Computed values

Formula, Space group, System, Functional, Remark, Result, expt.
Cr₂Rh₃Ru₃Zn₄, #47, -, DFT-PBEsol, -, lattice constant a 2.938 Å; lattice constant b 5.892 Å; lattice constant c 9.023 Å; density 10.39 g/cm³; mean distance to the nearest neighbour 2.533 Å, -
Fe₄IrTi, #216, parallel spins, DFT-PBEsol, -, lattice constant a 6.581 Å; density 10.80 g/cm³; mean distance to the nearest neighbour 2.458 Å, -
rhombohedral indium(II) selenide, -, ε_biax = -2.4% in the (101̄0) plane, HSE06+D3, -, lattice constant a 4.037 Å; lattice constant c 25.08 Å; density 5.553 g/cm³; mean distance to the nearest neighbour 2.626 Å; shortest distance from Se to its first shell of neighbours 2.625 Å; longest distance from Se to its first shell of neighbours 2.639 Å, "unstrained InSe (gamma polytype, rhombohedral, R3m): a = 4.002, c = 24.961 Å (X-ray diffraction); unstrained InSe (rhombohedral, R3m): density 5.53 g/cm³"
Ga₄In₃P₃Sb₄, #160, uniaxial strain ∥ [0001]: +2.25%, DFT-r2SCAN, -, lattice constant a 4.241 Å; lattice constant c 75.40 Å; density 5.103 g/cm³; mean distance to the nearest neighbour 2.577 Å; shortest distance from P to its first shell of neighbours 2.392 Å; longest distance from P to its first shell of neighbours 2.596 Å, -
Hg₂S₅Se₂Zn₅, #160, ε_biax = +0.8% in the (0001) plane, DFT-HSE06, -, lattice constant a 4.015 Å; lattice constant c 68.39 Å; density 5.458 g/cm³; mean distance to the nearest neighbour 2.397 Å; shortest distance from S to its first shell of neighbours 2.339 Å; longest distance from S to its first shell of neighbours 2.541 Å, -
Hf3Zr3CoBi2, P-62m, +0.5% biaxial strain in the (0001) plane, DFT-r2SCAN, -, lattice constant a 7.882 Å; lattice constant c 3.630 Å; density 10.93 g/cm³; mean distance to the nearest neighbour 2.828 Å; shortest distance from Bi to its first shell of neighbours 3.031 Å; longest distance from Bi to its first shell of neighbours 3.108 Å, -
Ge₂SSe₂Sn₂Te, #8, pressure: 2 GPa, r2SCAN+rVV10, -, lattice constant a 14.09 Å; lattice constant b 4.040 Å; lattice constant c 8.631 Å; density 5.938 g/cm³; mean distance to the nearest neighbour 2.594 Å; shortest distance from Sn to its first shell of neighbours 2.593 Å, -
Ag₂AsF₅O, #44, -, DFT-HSE06, -, lattice constant a 6.350 Å; lattice constant b 7.846 Å; lattice constant c 6.478 Å; density 4.133 g/cm³; mean distance to the nearest neighbour 1.856 Å; shortest distance from F to its first shell of neighbours 1.767 Å, -
C₂N₂Se₂Zn, #12, pressure: 0.5 GPa, HSE06+D3, -, lattice constant a 12.46 Å; lattice constant b 3.683 Å; lattice constant c 5.759 Å; density 3.467 g/cm³; mean distance to the nearest neighbour 1.553 Å, -
CO₂ (carbon dioxide), #136, starting from the P41212 structure, HSE06+D3, doubtful: two programs disagree under rVV10, lattice constant a 4.343 Å, -
CS₂ (carbon bisulfide), #136, pressure: 2 GPa, r2SCAN+rVV10, -, lattice constant a 4.872 Å; lattice constant c 5.567 Å; density 1.913 g/cm³; mean distance to the nearest neighbour 1.548 Å; mean distance from the S site to its first shell of neighbours 1.548 Å, CS2 (Cmce) at ambient pressure: density 1.554 g/cm³
CoIr₇Ru₄, #5, -, DFT-r2SCAN, -, lattice constant a 8.890 Å; lattice constant b 8.056 Å; lattice constant c 4.650 Å; density 18.32 g/cm³; mean distance to the nearest neighbour 2.653 Å; β of the conventional cell 99.96 °, -
Mo₃S₇SeV, #8, uniaxial strain ∥ [001]: -2%, r2SCAN+D3(BJ), -, lattice constant a 25.11 Å; lattice constant b 3.203 Å; lattice constant c 5.415 Å; density 5.013 g/cm³; mean distance to the nearest neighbour 2.375 Å; shortest distance from Se to its first shell of neighbours 2.505 Å, -
Al₃As₄Ga₃Sb₂, #156, -, DFT-r2SCAN, -, lattice constant a 4.132 Å; lattice constant c 20.29 Å; density 4.613 g/cm³; mean distance to the nearest neighbour 2.490 Å, -
HfSe₆TiZr, #149, ε_biax = +1% in the (0001) plane, HSE06+D3, -, lattice constant a 6.446 Å; lattice constant c 6.246 Å; density 5.848 g/cm³; mean distance to the nearest neighbour 2.596 Å; shortest distance from Zr to its first shell of neighbours 2.679 Å; longest distance from Zr to its first shell of neighbours 2.679 Å, -
Hf₂InP, #194, ε_biax = -0.75% in the (0001) plane, DFT-r2SCAN, -, lattice constant a 3.521 Å; lattice constant c 15.15 Å; density 10.27 g/cm³; mean distance to the nearest neighbour 2.651 Å; shortest distance from In to its first shell of neighbours 3.085 Å; longest distance from In to its first shell of neighbours 3.085 Å, -
Cr₂N₄TiV, #25, -, DFT-PBEsol, doubtful, lattice constant a 2.953 Å; lattice constant b 4.109 Å; lattice constant c 5.713 Å; density 6.201 g/cm³; mean distance to the nearest neighbour 2.032 Å; shortest distance from Cr to its first shell of neighbours 2.010 Å, -
3R-tantalum carbosulfide, -, ε_biax = +3% in the (0001) plane, r2SCAN+D3(BJ), -, lattice constant a 3.372 Å; lattice constant c 25.06 Å; density 8.845 g/cm³; mean distance to the nearest neighbour 2.357 Å; shortest distance from C to its first shell of neighbours 2.265 Å; longest distance from C to its first shell of neighbours 2.265 Å, "unstrained Ta2CS2 (3-layer polytype, R-3m): a = 3.276, c = 25.62 Å (powder)"
Zr3PdSi3, C2/m, +4.5% biaxial strain in the (001) plane, DFT-r2SCAN, -, lattice constant a 10.63 Å; lattice constant b 4.081 Å; lattice constant c 12.69 Å; density 6.024 g/cm³; mean distance to the nearest neighbour 2.581 Å; shortest distance from Pd to its first shell of neighbours 2.465 Å, -
C₁₄H₁₄N₄O₆, #2, uniaxial strain ∥ [100]: +3%, r2SCAN+D3(BJ), doubtful: two programs disagree under rVV10, lattice constant a 3.747 Å, "C14H14N4O6 (P-1): a = 3.671, b = 7.603, c = 12.478 Å (single crystal, 100 K, single-crystal X-ray diffraction, on the paper's own axes)"
Cu₂Se₄Sr, #88, ε_biax = +1.2% in the (001) plane, DFT-r2SCAN, -, lattice constant a 7.821 Å; lattice constant c 11.36 Å; density 5.073 g/cm³; mean distance to the nearest neighbour 2.463 Å; shortest distance from Se to its first shell of neighbours 2.345 Å; longest distance from Se to its first shell of neighbours 2.418 Å, -
Br₃Cl₂GeIRb₂, #8, ordered Cm structure with 60% unlike-atom pairs, DFT-PBEsol, -, lattice constant a 10.23 Å; lattice constant b 10.83 Å; lattice constant c 7.255 Å; density 3.941 g/cm³; mean distance to the nearest neighbour 2.674 Å, -
Co3Ga, Cmcm, spins ferromagnetic, DFT-PBEsol, -, lattice constant a 6.522 Å; lattice constant b 7.408 Å; lattice constant c 3.676 Å; density 9.220 g/cm³; mean distance to the nearest neighbour 2.392 Å, -
MgO₆Sn₅, #99, -, r2SCAN+D3(BJ), -, lattice constant a 3.820 Å; lattice constant c 14.22 Å; density 5.712 g/cm³; mean distance to the nearest neighbour 2.154 Å; shortest distance from Mg to its first shell of neighbours 1.962 Å; longest distance from Mg to its first shell of neighbours 1.962 Å, -